According to r2SCAN, inverse perovskite Ca3PbO has a volume of 23 Å³/atom. In experiments on it, the volume is 22.77 Å³/atom (diffraction).
At the PBEsol+D3 level, the (11-20) surface of indium gallium phosphide (InGaP2) in P3m1 (8.0 Å film) shows an electron affinity of 3.7 eV.
At the LDA level, a neutral boron vacancy (V_B) in tungsten boride (WB) in C2/c (32-atom cell) shows a mean outward shift of the defect site's first shell of neighbours of -0.032 Å and a largest shift of a host atom of 0.038 Å.
At the PBEsol level, the (100) surface of RuNiSi4 in C2/m (12.4 Å film) shows a density of states within about 0.2 eV of the Fermi level of 0.348 states/eV per atom.
At the PBE level, a lead-on-titanium substitution (Pb_Ti) (site 2 of 2) in lithium titanium sulfide (LiTi3S6) in P-3m1 (1 in 9) (remark: doubtful: it includes the strain energy of another functional's geometry) shows a substitution energy of 4.8 eV.
According to PBE, CsPbBr2Cl in P4/mmm has a hole mass (harmonic mean over directions) of 0.187 m_e and a highest zone-centre vibration of the computed cell of 95.55 cm⁻¹.
According to HSE03, the (001) surface of rock-salt ScN (11.3 Å film) has an electron affinity of 3.1 eV.
According to MACE-MPA-0 (machine-learned potential), the (010) surface of BaPSe3 in P21/c (12.2 Å film) has a surface energy of 0.3 J/m2.
According to PBEsol, the (0001) surface of D019 Ti3In in P63/mmc (7.1 Å film) has a work function of 4.3 eV.
At the PBE level, the (101) surface of tantalum silicide (Ta2Si) in I4/mcm (3.9 Å film) shows a work function of 4.1 eV.
According to vdW-DF-cx, the (110) surface of TiCo2Al intermetallic in P4/mmm (8.3 Å film) has a work function of 4.3 eV.
At the MACE-MPA-0 (machine-learned potential) level, copper indium gallium oxide (Cu2InGaO4) in P-3m1 shows a bulk modulus of 129 GPa.
According to r2SCAN, hexagonal La2O3 in P-3m1 has a lattice constant a of 3.931 Å, a lattice constant c of 6.120 Å, a density of 6.606 g/cm³, a mean distance to the nearest neighbour of 2.435 Å and a shortest distance between two atoms of 2.363 Å. In experiments on it, a = 3.937, c = 6.132 Å (P-3m1 lanthanum oxide, powder XRD) and the density is 6.51 g/cm³ (hexagonal, X-ray).
At the r²SCAN+rVV10 level, the (11-20) surface of zirconium niobium nitride (ZrNbN2) in P-6m2 (9.2 Å film) shows a density of states within about 0.2 eV of the Fermi level of 0.500 states/eV per atom.
According to PBEsol, GeSi2 in Cm has a lattice constant a of 20.26 Å, a lattice constant b of 3.906 Å and a lattice constant c of 6.750 Å.
According to PBE, a neutral Hf-on-Ti antisite (site 2 of 3) in HfTi6N7 in P-1 (28-atom cell, from the pure elements) (remark: doubtful) has a defect formation energy of 0.1 eV.
According to rigid-ion Morse (force field), barium strontium zirconium oxide (BaSrZr2O6) in Amm2 (remark: doubtful) has a bulk modulus of 160 GPa.
According to LDA, strontium zirconium titanium oxide (Sr2ZrTiO6) in I4/m has an energy of formation of -3.6 eV/atom.
At the PBE level, the (100) surface of Cu2Sb-type MnAlGe (9.6 Å film) shows a density of states within about 0.2 eV of the Fermi level of 0.544 states/eV per atom, a spin polarisation near the Fermi level of -14.32 % and a largest spin moment on one atom of 2.607 μB.
At the HSE06@PBE level, a sheet of BiSbSeTe2 in R3m (2 layers) shows a calculated band gap of 0.7 eV.
At the PBE level, the (100) surface of TiIrO4 in I-4m2 (5.8 Å film) shows a mean distance to the nearest neighbour of 1.913 Å, a distance between the film's outermost nuclei of 4.525 Å and a shortest distance between two atoms of 1.775 Å.
At the PBEsol level, W2Mo in I4/mmm shows a lattice constant a of 3.143 Å and a lattice constant c of 9.440 Å.
At the r2SCAN level, a gallium-on-germanium substitution (Ga_Ge) (next to 6 Ag and 3 Sc) in scandium silver germanide (ScAgGe) in P31m (1 in 18) shows a lattice constant a of 6.895 Å, a lattice constant c of 4.017 Å, a mean distance from the doped site to its 9 nearest neighbours of 2.719 Å and a change in volume per atom of -0.013 %.
At the PBEsol level, AuGaPAs in R3m shows a density of states within about 0.2 eV of the Fermi level of 0.399 states/eV per atom and a mean Fermi velocity of 6.202 10⁵ m/s.